Crystal; Space group; Case; Method; Remark; Result; observed
Ti₃SbN; Cmcm; -; r2SCAN; -; energy of formation -1.11 eV/atom; -
TaMn (210) surface; Pm3̄m; spin polarization neglected; r2SCAN; -; surface energy 3.68 J/m2; -
GeSi2O6; C2/c; -; r2SCAN; -; electronic permittivity by r2SCAN 2.41; -
BiSbS₃; Pnma; -; r2SCAN+D4; -; net moment 0.00 μB/atom; -
MgSn₂O₅; Cmcm; -; HSE06; -; energy of formation -1.93 eV/atom; -
Y₅SnTe₅; C2/m; selenium at an interstitial site (Seᵢ); r2SCAN+rVV10; -; change of the cell's net moment with one Se atom added 0.00 μB; -
BaTa₂O₆; P3̄1m; -; r2SCAN; -; static permittivity 15.5; BaTa2O6 (phase not stated): static permittivity 22 (film)
Zr₂W₃Si₄ (010) surface; Pnma; -; r2SCAN; -; work function 4.46 eV; -
BiPd₂Te₃; P2₁; -; r2SCAN; -; net moment 0.00 μB/atom; -
TiFe6Ge6; P6/mmm; -; r2SCAN; -; "largest atomic moment 2.51 μB; magnetisation 0.00 T; size of the spin polarisation at Fermi level 0.00 %; lead of parallel spins over the best other order -31 meV per magnetic atom"; ordered moment 1.68 μB (for Fe, 2 K, powder neutron diffraction)
ZnAl₃ (221) surface; Pm3̄m; -; r2SCAN; -; work function 4.09 eV; -
α-AgVO₃; C2/c; -; r2SCAN+U; -; energy of formation -1.73 eV/atom; -
Zr₂AuZn; Pmmn; -; r2SCAN; -; "density 9.58 g/cm³; cohesive energy 4.47 eV/atom; states at Fermi level 0.572 per eV per atom"; -
Pt₃Sn₂Sb; Cmcm; neutral tin vacancy (VSn); r2SCAN; -; change of the net moment by a vacancy 0.00 μB; -
WCo (112̄0) surface; P6₃/mmc; spin polarization neglected; PBEsol; -; surface energy 3.53 J/m2; -
Rb₃Y(BO₃)₂; Pnnm; -; r2SCAN; -; energy of formation -2.65 eV/atom; -
Zr₂Si (112̄0) surface; P6̄2m; -; r2SCAN; -; surface energy 2.04 J/m2; -
ordered CsLiPSe₃; C2/m; -; HSE06; -; "calculated least direct gap 2.58 eV; calculated band gap with spin-orbit coupling 2.47 eV"; -
HfZr; P-6m2; (20-21) surface; LDA; -; surface energy 1.97 J/m2; -
CaZn₂As₂; P3̄m1; -; r2SCAN; -; "density 5.12 g/cm³; energy above competing phases -95 meV/atom; cohesive energy 2.96 eV/atom"; density 5.06 g/cm³ (CaAl2Si2 type, X-ray density, X-ray diffraction)
Ba₂CeMnO₅; Cmc2₁; -; r2SCAN+U (on a learned potential's structures, which DFT didn't relax again where its forces were small, with any size correction from that potential's own relaxations); here with no correction for the supercell's size; migration barrier for O by vacancies along the easiest path 1.12 eV; -
CrRh6Ga5; Cmmm; (132) surface; r2SCAN; -; surface energy 1.61 J/m2; -
Y3As2S; Immm; -; r2SCAN; -; "density 5.28 g/cm³; energy above competing phases -5 meV/atom; cohesive energy 5.52 eV/atom; states at Fermi level 0.25 per eV per atom"; -
4M-YSeF; -; -; r2SCAN+rVV10; -; bulk modulus 76 GPa; -